Formula & Symmetry & Functional & Volume [Å³/atom] & measured \\
\hline
orthorhombic NaInP$_2$S$_6$ & Fdd2, orthorhombic & r²SCAN+rVV10 & 24.6 & - \\
CuAl2-type Ta$_2$Ni & - & r2SCAN meta-GGA & 15.4 & volume 15.69 Å³/atom (diffraction) \\
orthorhombic K$_2$Ni$_3$S$_4$ & Fmmm, orthorhombic & r2SCAN meta-GGA & 20.9 & K2Ni3S4 (Fddd): volume 20.80 Å³/atom (diffraction) \\
η-Zr$_3$V$_3$N & - & r2SCAN meta-GGA & 16.1 & - \\